Simulation summary

r²SCAN run on Nd2ReO5 in I4/m finished: mass density = 8.00 g cm⁻³, ΔE vs. competing phases = -36 meV atom⁻¹
r²SCAN run on Ni2V5S10 in C2/m finished: atomic volume = 16.4 A^3/atom
BEEF-vdW run on monoclinic KTcO(PO4) in C2/c, compare: mixture finished: BEEF-vdW formation energy = -1.884 eV/atom, Bayesian error estimate for the energy of formation (BEEF-vdW) = 0.225 eV/atom, ensemble spread of the energy of decomposition into competing phases = 48 meV atom⁻¹, ensemble fraction with E < E(competing-phase mixture) = 6 %
r2SCAN+U run on MgNiF5 in P-1 finished: atomic volume = 11.1 A^3/atom
r2SCAN+rVV10 run on monoclinic Sr2PbFeO6 in P2_1/c finished: theoretical minimum vertical gap between the valence and conduction bands = 0.62 eV
r²SCAN run on monoclinic Sb2O5 in C2/c finished: theoretical band-gap energy = 2.17 eV [experiment: Sb2O5 (phase not stated): band gap 3.0 eV (anodic passive film on the metal)]
r²SCAN run on monoclinic YMnO3 in P2_1/m finished: magnetic moment per atom = 0.00 μB per atom [experiment: YMnO3 (hexagonal, P63cm): saturation moment per atom 0.04 μB (in a saturating field, average per Mn over oxygen-deficient strained film on Al2O3 with coexisting ferromagnetic and antiferromagnetic regions, SQUID magnetometry)]
r2SCAN+rVV10 run on trigonal Y4Bi2Te3 in P-3m1 finished: atomic volume = 33.3 A^3/atom
r2SCAN+rVV10 run on cubic Cs2LuAuBr6 in Fm-3m finished: atomic volume = 33.9 A^3/atom
HSE06 run on Na2BeO2 in Ibam finished: atomic volume = 10.2 A^3/atom [experiment: Na2BeO2 (P21): volume 11.89 Å³/atom (diffraction)]
r²SCAN run on Rb2AuBi in Cmcm finished: net Bader charge of gold = -0.72 e
r2SCAN+rVV10 run on B20 FeSi, spin polarization neglected finished: ΔEf = -0.30 eV/atom [experiment: FeSi (P213): formation enthalpy -78.8 kJ/mol (298.15 K)]
r2SCAN+U run on tetragonal Co2VO4 in P4_1 finished: atomic volume = 10.6 A^3/atom
r²SCAN run on monoclinic BaMo(PO4)2 in C2/m finished: magnetic moment per atom = 0.00 μB per atom
r²SCAN run on monoclinic Cu2MnO4 in P2_1 finished: atomic volume = 9.7 A^3/atom
r2SCAN+U run on orthorhombic RbFeO2 in Ima2 finished: theoretical minimum vertical gap between the valence and conduction bands = 3.75 eV
HSE06 run on rhombohedral La2HgThO6 in R-3m finished: theoretical band-gap energy = 3.54 eV
r²SCAN run on cubic Na6PdI8 in Fm-3m finished: mass density = 4.00 g cm⁻³, cohesive energy = 2.58 eV/atom
PBEsol+DMFT at 600 K, paramagnetic run on Cu2O(SeO3) in C2/m, double counting: following, kelvin: 600 finished: DMFT long-time local moment along one axis in the paramagnetic state, maximum over sites = 0.9 μB, maximum instantaneous local moment along a single axis (DMFT) = 0.95 μB
r2SCAN+rVV10 run on trigonal VF2 in P-31m finished: theoretical band-gap energy = 2.08 eV
r²SCAN run on triclinic NaLi3TeO5 in P-1 finished: mass density = 4.20 g cm⁻³, ΔE vs. competing phases = 8 meV atom⁻¹, cohesive energy = 4.08 eV/atom
r²SCAN run on Zr2Pd2GaSb in R3m finished: atomic volume = 20.5 A^3/atom
PBE run on hexagonal Na2Nb3Se6 in P-62m finished: mass density = 5.33 g cm⁻³, cohesive energy = 4.54 eV/atom, DOS(EF) = 0.39 per eV per atom
r²SCAN run on hexagonal YNiAs in P-62m finished: mass density = 7.02 g cm⁻³, ΔE vs. competing phases = 215 meV atom⁻¹, cohesive energy = 4.88 eV/atom, DOS(EF) = 0.22 per eV per atom
r²SCAN run on CaZn(CN)4 in P4/nbm finished: ΔEf = -0.08 eV/atom
r2SCAN+U run on trigonal LiFePdF6 in P312 finished: mass density = 4.38 g cm⁻³, ΔE vs. competing phases = 57 meV atom⁻¹
a study of an altermagnet's splitting in HSE06 (with r2SCAN+U's k-mesh correction) run on tetragonal CrSbO4 in I4_1md finished: HSE06 mean altermagnetic band splitting = 0.082 eV
r2SCAN+rVV10 run on Nb9O18I10 in C2/m, no spin finished: theoretical minimum vertical gap between the valence and conduction bands = 0.73 eV
r²SCAN run on EuHfS3 in Pnma finished: maximum local magnetic moment = 6.75 μB, saturation magnetization = 0.00 T, E(lowest non-FM order) − E(FM) = -5 meV per magnetic atom
r²SCAN run on monoclinic ThN2 in C2/c finished: magnetic moment per atom = 0.00 μB per atom
r²SCAN run on trigonal EuPt2Al2 in P-3m1 finished: atomic volume = 21.3 A^3/atom
r²SCAN run on rhombohedral TlLuO2 in R-3m finished: atomic volume = 16.1 A^3/atom